First-principles data

| formula | space group | system | functional | remark | result | experiment |
|---|---|---|---|---|---|---|
| W2Mo2STe7 | Pm | -1% uniaxial strain along [100] | HSE06@PBE | - | calculated band gap 1.1 eV | - |
| rocksalt hafnium carbide | - | pressure: 5 GPa | GGA-PBEsol | - | volume 12 Å³/atom | - |
| CoAsO3 | R3c, #161 | under biaxial strain of +3% in the (0001) plane, other dimensions fixed | GGA-PBEsol | doubtful | shortest distance from O to its first shell of neighbours 1.921 Å | - |
| ordered Si0.25Ge0.75 | P-6m2, #187 | ε_[1-100] = +1%, uniaxial | MACE-MPA-0 (machine-learned potential) | - | lowest optical phonon at the zone centre (negative if imaginary) 59.53 cm⁻¹ | - |
| In2Ga3AlN6 | P3m1, #156 | biaxially strained by -0.8% in the (11-20) plane | GGA-PBE | - | lattice constant a 3.304 Å; lattice constant c 16.18 Å; density 5.928 g/cm³; mean distance to the nearest neighbour 1.971 Å; shortest distance from N to its first shell of neighbours 1.889 Å; longest distance from N to its first shell of neighbours 2.188 Å | - |
| TaW3S4Se4 | P3m1, #156 | - | PBE+D3(BJ) | - | volume 19 Å³/atom | - |
| VOS | Pmn21 | - | RPBE | - | density of states within about 0.2 eV of the Fermi level 0.461 states/eV per atom; spin polarisation near the Fermi level 46.57 %; largest spin moment on one atom 0.910 μB | - |
| Ta2ZrC3 | P-3m1, #164 | - | PET-MAD-S 1.6 (machine-learned potential) | - | formation energy -0.9 eV/atom | - |
| Mg2OsH6 | Fm-3m, #225 | - | HSE06@PBE | - | calculated smallest direct gap 4.590 eV | - |
| ordered MnGa0.5Al0.5 | Pmmm, #47 | opposite spins on successive (100) layers | RPBE | - | density of states within about 0.4 eV of the Fermi level 0.876 states/eV per atom; largest spin moment on one atom 2.737 μB; energy relative to the ferromagnetic start 185.6 meV per Mn atom | - |
| Ag3AsSe3 | R3c, #161 | biaxially strained by +1% in the (0001) plane | PET-OMAD-S (machine-learned potential) | - | volume 22 Å³/atom | unstrained Ag3AsSe3 (R3c): volume 23.06 Å³/atom (diffraction) |
| LuNiFeO4 | R3m, #160 | - | GGA-PBE | - | magnetic moment 0.7 μB/atom | - |
| rutile vanadium dioxide | - | pressure: 5 GPa | r²SCAN | - | change in volume -1.817 % | - |
| ordered HgS0.5Se0.5 | P3m1, #156 | - | GGA-PBE | - | volume 29 Å³/atom | - |
| Li3Ni3TeO8 | R-3m | -0.8% biaxial strain in the (0001) plane | SevenNet-0 (machine-learned potential) | - | volume 10 Å³/atom | - |
| ordered W0.5Mo0.5S2 | P-3m1, #164 | under biaxial strain of +1% in the (0001) plane, other dimensions fixed | SevenNet-0+D3(BJ) (machine-learned potential) | - | energy relative to the unstrained cell 3.175 meV/atom; mean in-plane stress, positive in tension 2.857 GPa | - |